{"compound": "SnSi3", "space_group": "Pmmn", "system": "-2.25% biaxial strain in the (010) plane", "method": "LDA", "V/N [Å^3/atom]": 22.2}
{"compound": "body-centered cubic metallic lithium", "system": "-2.4% [001] uniaxial strain", "expt.": "unstrained Li (Im-3m): volume = 21.61 Å³/atom (293 K, diffraction)", "method": "HISS", "V/N [Å^3/atom]": 21.3}
{"compound": "Hg2SSe", "space_group": "Pmm2", "method": "PBEsol", "V/N [Å^3/atom]": 27.1}
{"compound": "KBaV₂O₆", "space_group": "#225", "method": "GAM", "V/N [Å^3/atom]": 12.1}
{"compound": "Lu₃HfPd₄", "space_group": "#8", "method": "r2SCAN", "V/N [Å^3/atom]": 20.1}
{"compound": "HfTiZrSn", "space_group": "#99", "method": "HSE06", "V/N [Å^3/atom]": 20.9}
{"compound": "HfMnAu₄", "space_group": "#12", "method": "r2SCAN", "V/N [Å^3/atom]": 17.7}
{"compound": "LuSc4", "space_group": "I4/mmm", "method": "PET-OMat-S (machine-learned potential)", "V/N [Å^3/atom]": 25.6}
{"compound": "PtAl₃", "space_group": "#59", "method": "PET-OMAD-S (machine-learned potential)", "V/N [Å^3/atom]": 15.5}
{"compound": "MgPd₂Ga", "space_group": "#123", "method": "HSE06", "remark": "doubtful: it relaxed to a cell whose proportions differ from the given one's by over 8%", "V/N [Å^3/atom]": 15.0}
{"compound": "Ba₄SeTe₃", "space_group": "#65", "method": "PBEsol", "V/N [Å^3/atom]": 40.1}
{"compound": "Sn₂GeSi₉", "space_group": "#156", "method": "r²SCAN+rVV10", "V/N [Å^3/atom]": 22.3}
{"compound": "Nb₂TiSiC₄", "space_group": "#156", "method": "r²SCAN+SOC", "V/N [Å^3/atom]": 12.9}
{"compound": "FeAl", "space_group": "Pm-3m", "expt.": "volume = 12.32 Å³/atom (diffraction)", "method": "HSEsol", "V/N [Å^3/atom]": 11.2}
{"compound": "Rh₂ZnAl", "space_group": "#225", "system": "-1% [001] uniaxial strain", "method": "LDA", "V/N [Å^3/atom]": 12.8}
{"compound": "Ta₃Te", "space_group": "#223", "method": "LAK", "V/N [Å^3/atom]": 19.0}